Calculated properties

| formula | symmetry | case | theory | remark | theoretical minimum vertical band gap [eV] | experiment |
|---|---|---|---|---|---|---|
| rocksalt lead selenide | - | biaxially strained by -2.4% in the (001) plane, cell otherwise fixed | PBEsol+SOC | - | 0.364 | unstrained PbSe (rocksalt, Fm-3m): smallest direct gap 0.29 eV (300 K) |
| cubic boron phosphide | - | pressurized to 10 GPa | GW (G₀W₀@PBE) | - | 4.421 | BP (F-43m): smallest direct gap 4.25 eV (film, photo- and electroreflectance) |
| In2GaPAs2 | I-4m2 | - | HSE06 | - | 0.964 | - |
| B1 strontium selenide | - | biaxially strained by -3.6% in the (001) plane, cell otherwise fixed | HSE06 | - | 3.448 | unstrained SrSe (NaCl structure, Fm-3m): smallest direct gap 4.47 eV (2 K, at X) |
| RbO₃Br | R3m, no. 160 | biaxially strained by +0.5% in the (0001) plane | HSE06@PBE | - | 5.286 | - |
| HfPtSi | F-43m | - | GW (G₀W₀@PBEsol) | - | 2.654 | - |
| rocksalt calcium selenide | Fm3̄m, no. 225 | +2% strain applied along the [001] axis | HSE06 | - | 3.989 | unstrained CaSe (Fm-3m): smallest direct gap 4.9 eV |
| B₂NP | P3m1, no. 156 | biaxially strained by +1.5% in the (0001) plane | GW (G₀W₀@PBE) | - | 1.783 | - |
| ZrSnS₄ | I4̄, no. 82 | - | GGA-PBE | doubtful: it relaxed to a cell whose proportions differ from the given one's by over 8% | 1.484 | - |
| cubic BaF2 | Fm-3m | at 10 GPa | GW (G₀W₀@PBE) | - | 10.31 | BaF2 (fluorite, Fm-3m) at ambient pressure: smallest direct gap 11.0 eV (single crystal, Γ15-Γ1 interband transition, above exciton peak, reflection spectra) |
| ordered Mg₀.₅Zn₀.₅Se | P3m1, no. 156 | biaxially strained by +2% in the (0001) plane, cell otherwise fixed | PBEsol+D3 | - | 1.608 | - |
| zinc-blende AlP | F-43m | +1% biaxial strain in the (001) plane, other dimensions held | revPBE+D3 | - | 3.283 | unstrained AlP (F-43m): smallest direct gap 3.6 eV (298 K) |
| GaBP₂ | R3m, no. 160 | - | HSE06@PBE | - | 2.100 | - |
| wurtzite aluminum nitride | - | pressurized to 4.5 GPa | GW (G₀W₀@PBEsol) | - | 5.982 | AlN (2H, P63mc) at ambient pressure: band gap 6.2 eV (direct) |
| NaYSe₂ | R3̄m, no. 166 | - | rSCAN | - | 3.174 | - |
| ordered ZnSe₀.₅Te₀.₅ | P4̄m2, no. 115 | biaxially strained by -3.6% in the (001) plane, cell otherwise fixed | PBE0@PBE | - | 2.744 | unstrained ZnSe0.5Te0.5 (alloy, F-43m): band gap 2.3 eV |